We ran r²SCAN on monoclinic NbTe2 (C2/m) and found that its average volume per atom is 27.6 Å3/atom. As measured, it has a volume of 26.20 Å³/atom (diffraction).

When Pd3Te8 (R-3) is calculated with r²SCAN, the average volume per atom is 25.6 Å3/atom.

We ran r²SCAN on monoclinic TaNb₁₀ (No. 12) (+0.5% biaxial strain in the (001) plane) and found that its average volume per atom is 18.0 Å3/atom.

We ran r²SCAN on cubic BaPtSn (No. 198) and found that its average volume per atom is 30.4 Å3/atom.

When trigonal Rh₂Ga₂Ge (No. 164) is calculated with r²SCAN, the average volume per atom is 15.5 Å3/atom.

When hexagonal Au₅Cu (No. 189) is calculated with LDA, the average volume per atom is 16.0 Å3/atom.

We ran GGA-PBEsol on trigonal InAlNSb (No. 156) and found that its average volume per atom is 19.5 Å3/atom.

We ran HSE on monoclinic Sr₃Ga₂As₄ (No. 15) and found that its average volume per atom is 27.1 Å3/atom.

We ran GGA-PBEsol on Ba2MgSeO6 (Fm-3m) (+2.4% biaxial strain in the (001) plane) and found that its average volume per atom is 12.8 Å3/atom.

We ran PET-OMat-S (machine-learned potential) on BaSr4Ca (Amm2) and found that its average volume per atom is 54.1 Å3/atom.

When trigonal TaWSSe₃ (No. 164) (at 4 GPa) is calculated with rVV10, the average volume per atom is 20.0 Å3/atom.

When B19 MoRh (+2.4% uniaxial strain along [100]) is calculated with r²SCAN, the average volume per atom is 14.7 Å3/atom.